Crystal & Space group & Case & Theory & Remark & Cell volume per atom [Å³/atom] & experiment \\
\hline
tetragonal NaRbS & No. 129 & uniaxially strained by +1% along [001] & LDA & - & 26 & unstrained NaRbS (P4/nmm): volume 27.78 Å³/atom (diffraction) \\
orthorhombic Al2O4Sr & No. 62 & - & vdW-DF3-opt1 & - & 10 & Al2O4Sr (P21): volume 13.71 Å³/atom (diffraction) \\
tetragonal F5V & No. 85 & - & HSE06+D3 & doubtful: two programs disagree under rVV10 & 15 & F5V (Pnma): volume 14.16 Å³/atom (diffraction) \\
orthorhombic AgW2 & No. 69 & - & r2SCAN & - & 16 & - \\
Ag4Zn2InGa & Cmmm & +0.75% uniaxial strain along [001] & r2SCAN & - & 17 & - \\
RbTaF6 & Fm-3m & +3% uniaxial strain along [111] & r2SCAN & - & 26 & - \\
monoclinic Be5NbO6 & No. 12 & - & r2SCAN & - & 8 & - \\
tetragonal GeNiPd & No. 129 & uniaxially strained by +0.5% along [001] & HSE06 & - & 13 & - \\
orthorhombic SbTi3 & No. 63 & - & r2SCAN & - & 18 & SbTi3 (Pm-3n): volume 17.76 Å³/atom (diffraction) \\
cubic ordered Cd0.25Hg0.75S & No. 215 & - & HSE06 & - & 26 & - \\
TaNi2Al & Fm-3m & - & BEEF-vdW & - & 13 & - \\
AlS & C2/m & - & HSE06+D3(BJ) & - & 21 & - \\
MoCo3Al2 & P4/mmm & - & HSE06 & - & 11 & - \\
triclinic MnTa4 & No. 2 & - & r2SCAN & - & 17 & - \\
rhombohedral AuCs3K2Sb2 & No. 166 & - & r2SCAN & - & 41 & - \\
tetragonal SeZn & No. 136 & - & PET-MAD-S 1.6 (machine-learned potential) & - & 24 & SeZn (F-43m): volume 22.76 Å³/atom (diffraction) \\
La2TeSeCl2 & Pmm2 & - & SevenNet-0+D3(BJ) (machine-learned potential) & - & 33 & - \\
Ti2AgCuGa2 & P-6m2 & at 12 GPa & OFR2 & - & 14 & - \\
orthorhombic GeMgO4Zn & No. 74 & - & r2SCAN & - & 10 & - \\
hexagonal SrTe & No. 194 & - & LDA & - & 35 & - \\
SnO2 & P3221 & - & PBEsol & - & 16 & SnO2 (P42/mnm): volume 11.97 Å³/atom (diffraction) \\
beta1-Cu3Al & Fm-3m & -0.75% uniaxial strain along [111] & r2SCAN+D3(BJ) & - & 12 & - \\
tetragonal CeOsSi3 & No. 107 & - & r2SCAN & - & 18 & - \\
B1 FNa & - & under biaxial strain of -3% in the (111) plane & LDA & - & 11 & unstrained FNa (Fm-3m): volume 12.49 Å³/atom (341 K, diffraction) \\
tetragonal NiPtTiZn & No. 119 & uniaxially strained by -2.25% along [100] & r2SCAN & - & 13 & - \\
orthorhombic Nb2Pd3 & No. 71 & uniaxially strained by -3% along [010] & HSE06 & - & 16 & - \\
orthorhombic Ir3Os & No. 65 & - & HSEsol+SOC & - & 14 & - \\
hexagonal Au5Cu & No. 189 & - & PET-MAD-S 1.6 (machine-learned potential) & - & 17 & - \\
trigonal Co5Pd & No. 164 & external pressure of 10 GPa & CHGNet 0.3.0 (machine-learned potential) & - & 11 & - \\
cubic Au2Sr & No. 227 & - & optPBE-vdW & - & 24 & Au2Sr (Imma): volume 24.15 Å³/atom (diffraction) \\
2H-Si0.5Ge0.5 & - & under biaxial strain of -2.4% in the (0001) plane & PET-OMat-S (machine-learned potential) & - & 21 & - \\
rhombohedral ordered In0.2Al0.8P & No. 160 & external pressure of 1.5 GPa & OFR2 & - & 21 & - \\